Computed values

Calculations on a film with its surfaces parallel to the (110) planes of GaN (≈10-Å-thick layer) with DFT (PBEsol) yield an EA of 4.25 eV.
With DFT (PBE), we obtain for La2Ni3PdZn3Ge3 (space group P3m1, trigonal) a D(E) averaged from about 0.4 eV below to about 0.4 eV above EF of 0.518 states/eV per atom.
With DFT (PBEsol), we obtain for a neutral interstitial H atom (H_i) in Tc2Al (space group I4/mmm, tetragonal) (27-site supercell) a D(E) averaged from about 0.4 eV below to about 0.4 eV above EF of 0.456 states/eV per atom.
Calculations on a film with its surfaces parallel to the (111) planes of LiZn (roughly 14 Å in thickness, outermost Zn sites occupied by Al) with LDA (VWN) yield a D(E) averaged from about 0.2 eV below to about 0.2 eV above EF of 0.341 states/eV per atom.
Calculations on Au3Bi3In2Sn (space group P3m1, trigonal) with DFT (PBE) yield a D(E) averaged from about 0.4 eV below to about 0.4 eV above EF of 0.431 states/eV per atom.
Experimentally, undoped Si3N4 (P31c) has an optical gap of 5.6 eV (powder, diffuse reflectance edge). With DFT (PBEsol), we obtain for the neutral Si vacancy (V_Si) (site 2 of 2) in α-Si3N4 (space group P31c, trigonal) (28-site supercell) a calculated widest DOS gap near the Fermi level EF of 3.501 eV and a calculated energy of the lowest unoccupied state relative to the highest occupied state of 0.000 eV.
Calculations on the neutral Al vacancy (V_Al) (site 3 of 5) in NbWAl10 (space group P312, trigonal) (36-atom supercell, referenced to the pure elements) with DFT (PBE) yield a formation energy E_f of 2.04 eV.
Calculations on the neutral In vacancy (V_In) in CuAgIn2S4 (space group P-4m2, tetragonal) (32-atom supercell, referenced to the pure elements) with PET-MAD-S 1.6 (machine-learned potential) yield a formation energy E_f of 3.70 eV.
With DFT-LDA, we obtain for the (001) surface plane of ordered CoGe0.5Si0.5 (space group P21, monoclinic) (slab thickness = 13.5 Å) (remark: doubtful: it includes the strain energy of another functional's geometry) an E_surf of 2.36 J/m2.
With DFT (PBE), we obtain for HfSn3O8 (space group Cmmm, orthorhombic) a unit-cell edge length a of 6.836 Å, a length of lattice vector b of 6.856 Å, a lattice constant c of 6.482 Å, a calculated density of 7.243 g/cm³, a mean nearest-neighbour distance of 2.091 Å and a closest atom–atom distance of 2.089 Å.
With LAK, we obtain for ordered Ta0.8Nb0.2C (space group R-3m, rhombohedral) a D(E) averaged from about 0.4 eV below to about 0.4 eV above EF of 0.302 states/eV per atom.
With vdW-DF, we obtain for the (11-20) surface plane of ordered GaP0.5Sb0.5 (space group R3m, rhombohedral) (slab thickness = 4.1 Å) an EA of 3.59 eV.
Calculations on a film with its surfaces parallel to the (110) planes of GaAs (≈10-Å-thick layer) with DFT (PBE) yield a calculated energy band gap of 0.86 eV.
Calculations on the neutral N vacancy (V_N) (site 4 of 8) in GeSi2N4 (space group Pm, monoclinic) (28-site supercell) with DFT (PBEsol) yield a calculated widest DOS gap near the Fermi level EF of 0.938 eV and a calculated energy of the lowest unoccupied state relative to the highest occupied state of 0.000 eV.
Calculations on the (0001) surface plane of hexagonal Rb3Sb (slab thickness = 5.6 Å) with DFT (PBEsol) yield a mean nearest-neighbour distance of 3.708 Å, a slab thickness d between the centres of the outermost atoms of 3.788 Å and a closest atom–atom distance of 3.629 Å.
With DFT (PBEsol), we obtain for a neutral Zr-on-Hg antisite (site 1 of 2) in ZrScHg6 (space group P-6m2) (24-atom cell) a D(E) averaged from about 0.4 eV below to about 0.4 eV above EF of 0.632 states/eV per atom.
Calculations on a 2D form of alpha-GeSe (space group Pnma, orthorhombic) (2-layer) with DFT (PBE) (remark: doubtful) yield a directionally averaged hole effective mass (harmonic mean) of 0.214 m_e.
Calculations on NiCuAl2 (space group P4/mmm, tetragonal) with DFT (PBE) yield a unit-cell edge length a of 2.931 Å, a lattice constant c of 5.908 Å, a calculated density of 5.766 g/cm³, a mean nearest-neighbour distance of 2.525 Å and a mean bond length at the Al site for 14-fold coordination of 2.714 Å.
With MACE-MPA-0 (machine-learned potential), we obtain for the (010) surface plane of CoFe (space group Cmme, orthorhombic) (slab thickness = 4.0 Å) an E_surf of 2.26 J/m2.
With r2SCAN+SOC, we obtain for a sheet of NbSnS3Se (space group Cm) (1 layer) a workfunction of 5.58 eV.
As measured, ThOS (P4/nmm) has a volume of 17.66 Å³/atom (diffraction). With DFT (r2SCAN), we obtain for ThOS (space group P4/nmm, tetragonal) an average volume per atom of 17.9 Å3/atom.
Experimentally, undoped SiO2 (phase not stated) has a band gap of 9.2 eV. With DFT (r2SCAN), we obtain for the neutral O vacancy (V_O) (site 3 of 3) in SiO2 (space group Ima2, orthorhombic) (48-site supercell) a calculated widest DOS gap near the Fermi level EF of 5.849 eV and a calculated energy of the lowest unoccupied state relative to the highest occupied state of 5.849 eV.
Calculations on Ti on the Ga site (Ti_Ga) in AgGaTe2 (space group I-42d, tetragonal) (1 in every 8 substituted) with DFT (r2SCAN) yield an energy of substitution of -0.30 eV.
With PBEsol+D3(BJ), we obtain for Pb3GeSn2 (space group Imm2, orthorhombic) a D(E) averaged from about 0.2 eV below to about 0.2 eV above EF of 0.185 states/eV per atom.
Calculations on a neutral Cr-on-S antisite (next to 3 Cr) in MoCrS4 (space group P-6m2) (24-atom cell) with r2SCAN+rVV10 yield a total spin magnetic moment of the cell of 14 Bohr magnetons and a highest spin magnetic moment among all atomic sites of 4.147 Bohr magnetons.
Calculations on the neutral Pb vacancy (V_Pb) (site 2 of 3) in ordered PbS0.6Se0.4 (space group C2/m, monoclinic) (30-site supercell) with SCAN yield a total spin magnetic moment of the cell of 0.019 Bohr magnetons and a highest spin magnetic moment among all atomic sites of 0.001 Bohr magnetons.
Calculations on the (010) surface plane of Sc4AlInN6 (space group Cmmm, orthorhombic) (slab thickness = 13.4 Å) with DFT (PBE) yield a calculated lowest direct bandgap of 0.436 eV.
Calculations on a sheet of ZrTiSn2S4Se4 with MS2 (remark: doubtful) yield a workfunction of 6.05 eV.
Calculations on Ba8HfZrO12 (space group R-3, rhombohedral) with DFT (PBEsol) yield a directionally averaged hole effective mass (harmonic mean) of 0.944 m_e and a mixing enthalpy with respect to R-3c Ba4HfO6 and R-3c Ba4ZrO6 of 0.007 meV/atom.
Calculations on P on the S site (P_S) in Mg2Zn2SSe3 (space group P3m1, trigonal) (1 in every 4 substituted) with SevenNet-l3i5 (machine-learned potential) yield an energy of substitution of 2.28 eV.
With PBE+D3(BJ), we obtain for P on the S site (P_S) (site 8 of 8) in ZrTiSn2S8 (space group P3m1, trigonal) (x_P = 4.17%) a unit-cell edge length a of 3.593 Å, a lattice constant c of 22.53 Å, a ⟨dNN⟩ (dopant site, 3-fold coordination) of 2.469 Å and a relative change in volume per atom of -1.030 %.
As measured, Co (cubic close-packed (fcc), nanocrystalline, Fm-3m) has an ordered moment of 1.8 μB (film, 21.6 nm, for Co, 300 K, SQUID magnetometry). Calculations on beta-Co with DFT (PBEsol) yield a D(E) averaged from about 0.4 eV below to about 0.4 eV above EF of 1.131 states/eV per atom, a spin polarisation in the vicinity of the Fermi level of -62.77 % and a highest spin magnetic moment among all atomic sites of 1.630 Bohr magnetons.